Simulation summary

revPBE run on Heusler Co2TiAl finished: magnetic moment = 0.2 μ_B/atom; vs experiment: saturation moment per atom = 0.185 μB (L2_1 Heusler)
r²SCAN0 run on cassiterite (SnO2) finished: cell volume per atom = 12 Å3/atom; vs experiment: volume = 11.92 Å³/atom (diffraction)
rev-vdW-DF2 run on monoclinic NiWO4 (remark: without LO-TO splitting) finished: highest-frequency Γ mode without LO–TO splitting = 822 cm⁻¹; vs experiment: highest zone-centre phonon = 891 cm⁻¹ (wolframite, monoclinic, powder, Raman)
PBE0 run on palmierite-type Ba3V2O8 finished: cell volume per atom = 16 Å3/atom; vs experiment: volume = 15.79 Å³/atom (diffraction)
r²SCAN+D3 run on monoclinic Ga4SnS7 in Pc, monoclinic finished: cell volume per atom = 23 Å3/atom; vs experiment: volume = 22.91 Å³/atom (293 K, diffraction)
LDA run on A15 V3Sn finished: magnetic moment = 0.0 μ_B/atom
vdW-DF3-opt2 run on spinel CdCr2Se4 in Fd-3m, cubic finished: vL = 4.29 km s⁻¹, transverse sound velocity vt = 2.07 km s⁻¹, Debye temperature = 244 K; vs experiment: Debye temperature = 360 K (spinel, 90 K)
optB86b-vdW run on zabuyelite (Li2CO3) in C2/c, monoclinic finished: cell volume per atom = 10 Å3/atom; vs experiment: volume = 9.73 Å³/atom (diffraction)
PBE run on rocksalt EuSe in Fm-3m, cubic finished: isotropic modulus of rigidity = 31.8 GPa, Young's modulus of a randomly oriented polycrystal = 76.6 GPa, Poisson coefficient ν in the isotropic approximation = 0.206, elastic stiffness constant C11 = 113 GPa, elastic stiffness constant C12 = 8.6 GPa, elastic stiffness constant C13 = 8.6 GPa; vs experiment: C11 = 116 GPa (cubic, 77 K), C12 = 12 GPa (cubic, 77 K)
vdW-DF-cx run on monoclinic InNbO4 in P2/c, monoclinic finished: isotropic modulus of rigidity = 63.8 GPa, Young's modulus of a randomly oriented polycrystal = 170 GPa, Poisson coefficient ν in the isotropic approximation = 0.334, elastic stiffness constant C11 = 249 GPa, elastic stiffness constant C12 = 145 GPa, elastic stiffness constant C13 = 144 GPa
HSEsol run on monoclinic Cs3Nb2AsSe11 in Cc, monoclinic finished: ΔEf = -0.9 eV per atom
G0W0 from r²SCAN run on 2H-SnS2 in P-3m1, on the r2SCAN+rVV10 structure finished: computed VBM–CBM gap = 2.6 eV; vs experiment: band gap = 2.3 eV (hexagonal)
rev-vdW-DF2 run on cubic HgCr2Se4 in Fd-3m, cubic finished: magnetic moment = 0.9 μ_B/atom; vs experiment: net moment = 0.857 μB/atom (give or take 0.1, at 2 K, by magnetometry, on a single crystal)
PBEsol+U run on rock-salt TmTe in Fm-3m, 4f electrons in the valence finished: ΔEf = -1.6 eV per atom
r²SCANh run on tetragonal BiOCl in P4/nmm, tetragonal finished: top Γ-point phonon frequency ν_max with the long-range dipole-dipole (LO-TO) correction = 552 cm⁻¹
r²SCAN run on colquiriite LiCaAlF6 finished: cell length a = 4.984 Å, unit-cell parameter c = 9.651 Å; vs experiment: a = 5.02, c = 9.67 Å (colquiriite)
r²SCAN with independent particles and HSE06's gap, where absorption reaches 1 per μm run on tetragonal CdSiP2 in I-42d, tetragonal, structure relaxed at the r²SCAN level finished: computed optical bandgap = 2.69 eV; vs experiment: band gap = 2.2 eV
BLYP run on hexagonal TbInO3 in P63cm, hexagonal finished: cell volume per atom = 15 Å3/atom; vs experiment: volume = 14.14 Å³/atom (273 K, diffraction)
vdW-DF3-opt2 run on cubic perovskite CaTiO3 finished: cell volume per atom = 11 Å3/atom; vs experiment: CaTiO3 (Pnma): volume = 11.17 Å³/atom (diffraction)
revPBE run on tetragonal Na3MoO4Cl in P4/nmm, tetragonal finished: cell volume per atom = 18 Å3/atom; vs experiment: volume = 16.66 Å³/atom (296 K, diffraction)
OFR2 run on rhombohedral TiF3 in R-3c finished: cell volume per atom = 13 Å3/atom; vs experiment: volume = 14.53 Å³/atom (diffraction)
r²SCAN+rVV10 run on hcp Cd in P63/mmc, hexagonal finished: elastic stiffness constant C33 = 47.5 GPa, elastic stiffness constant C44 = 19.4 GPa, elastic stiffness constant C66 = 42.8 GPa; vs experiment: C33 = 50.9 GPa, C44 = 18.5 GPa (hexagonal, single crystal, 293 K, isothermal), C66 = 37.5 GPa (hexagonal, single crystal, 298 K)
LAK run on fcc YH2 finished: cell length a = 5.254 Å; vs experiment: a = 5.208 Å (fluorite, 298 K)
HSE06+D3 run on B2 YRh finished: magnetic moment = 0.0 μ_B/atom